First-principles data

[DFT (PBEsol)] MgCdCl4, freestanding sheet, uniaxial strain of -2% in the sheet plane, transverse to the shortest primitive vector: elastic strain energy = 1.713 meV atom⁻¹, 2D uniaxial stress σ (positive in tension) = -0.666 N/m
[MS2] AgHg (space group Pm-3m): calculated energy band gap = 0.00 eV
[PET-OMAD-S (machine-learned potential)] Cu2S (space group Pn-3m): mean atomic volume = 19.3 Å^3/atom; vs expt.: Cu2S (P43212): volume 15.02 Å³/atom (diffraction)
[DFT (PBEsol)] Ga2S2Te (space group I4_1md), (001) plane strained biaxially by -1.2%: εzz (z normal to the (001) plane) = 0.645 %